First-principles data

Within r2SCAN+U+rVV10, MgCr2O4 (Fd-3m) is found to have a maximum local magnetic moment of 2.44 Bohr magnetons, a μ_0M_s of 0.00 T and a ferromagnetic stabilization energy relative to the lowest competing magnetic order of -28 meV per magnetic atom. When MgCr2O4 (Fd-3m) is measured, the ordered moment is 2.63 μB (for Cr, 4.2 K).

Within r2SCAN+U, VO2(B) is found to have a maximum local magnetic moment of 1.05 Bohr magnetons, a μ_0M_s of 0.34 T, an abs(P(E_F)) of 100 % and a ferromagnetic stabilization energy relative to the lowest competing magnetic order of 7 meV per magnetic atom.

IrMn3Sc2 (C2/m, monoclinic) was studied in r²SCAN, where its maximum local magnetic moment equals 3.39 Bohr magnetons, its μ_0M_s equals 0.27 T and its abs(P(E_F)) equals 0.00 %.

Within r²SCAN, wolframite-type MoNiO4 is found to have a maximum local magnetic moment of 1.60 Bohr magnetons, a μ_0M_s of 0.00 T and a ferromagnetic stabilization energy relative to the lowest competing magnetic order of -22 meV per magnetic atom. When MoNiO4 (C2/m) is measured, the ordered moment is 1.45 μB (for Ni, 1.5 K, neutron powder diffraction).

RuRh3Sr8O16 (I-4, tetragonal) was studied in r²SCAN (remark: the magnetic order is undecided), where its maximum local magnetic moment equals 1.39 Bohr magnetons, its μ_0M_s equals 0.15 T, its abs(P(E_F)) equals 56 % and its ferromagnetic stabilization energy relative to the lowest competing magnetic order equals -1 meV per magnetic atom.

Within r²SCAN, Sc2Mg4Co (I4/mmm) is found to have a maximum local magnetic moment of 1.50 Bohr magnetons, a μ_0M_s of 0.00 T, an abs(P(E_F)) of 0.00 % and a ferromagnetic stabilization energy relative to the lowest competing magnetic order of -6 meV per magnetic atom.

NiMgSiO4 olivine was studied in r2SCAN+U+rVV10, where its maximum local magnetic moment equals 1.71 Bohr magnetons, its μ_0M_s equals 0.00 T and its ferromagnetic stabilization energy relative to the lowest competing magnetic order equals -10 meV per magnetic atom.

Within r2SCANh, V8GaMg7O16 (P-1, triclinic) is found to have a maximum local magnetic moment of 2.18 Bohr magnetons, a μ_0M_s of 0.04 T and a ferromagnetic stabilization energy relative to the lowest competing magnetic order of -254 meV per magnetic atom.

Within r2SCAN+rVV10, IrNi2 (Cmcm, orthorhombic) (remark: the magnetic order is undecided) is found to have a maximum local magnetic moment of 0.78 Bohr magnetons, a μ_0M_s of 0.60 T, an abs(P(E_F)) of 29 % and a ferromagnetic stabilization energy relative to the lowest competing magnetic order of 3 meV per magnetic atom.

Ba8Br15 (Pm) was studied in r2SCAN+rVV10, where its maximum local magnetic moment equals 0.04 Bohr magnetons and its μ_0M_s equals 0.01 T.

2H-TaS2 (P63/mmc) was studied in r2SCAN+D4 (remark: the magnetic order is undecided), where its maximum local magnetic moment equals 0.32 Bohr magnetons, its μ_0M_s equals 0.14 T, its abs(P(E_F)) equals 53 % and its ferromagnetic stabilization energy relative to the lowest competing magnetic order equals 2 meV per magnetic atom.

Fe3UB2 (P6/mmm, hexagonal) was studied in r²SCAN, where its maximum local magnetic moment equals 1.97 Bohr magnetons, its μ_0M_s equals 0.22 T and its abs(P(E_F)) equals 59 %.